Q: What does PBEsol give for wurtzite AlN [P63mc]?
A: The unit-cell parameter a is 3.114 Å, the lattice parameter c is 4.984 Å, the density is 3.253 g cm⁻³ and the mean nearest-neighbour (NN) spacing is 1.892 Å.
In experiments on it, a = 3.111, c = 4.978 Å (wurtzite, 298 K) and the density is 3.26 g/cm³ (wurtzite, 300 K).

Q: What does PET-OMAD-S (machine-learned potential) give for In2Al8P5Sb5 [Cm] (+4.5% uniaxial strain along [010])?
A: The E(ε) − E(0) is 11.02 meV/atom and the uniaxial stress (+ tensile, − compressive) is 3.126 GPa.

Task: estimate the PBEsol result for B2 PdMn [Pm-3m].
Answer: V/N 14 Å^3/atom
When it is measured, the volume is 15.63 Å³/atom (diffraction).

Task: estimate the optB86b-vdW result for rhombohedral Fe2O3 [#167].
Answer: mean density of states in a window of roughly ±0.2 eV centred on E_F 0.781 states/eV per atom, DOS spin polarization near E_F -99.77 % and max. atomic spin moment m_s 0.930 μB
Experimentally, Fe2O3 (α, R-3c) has an ordered moment of 4.9 μB (for Fe, 4.2 K).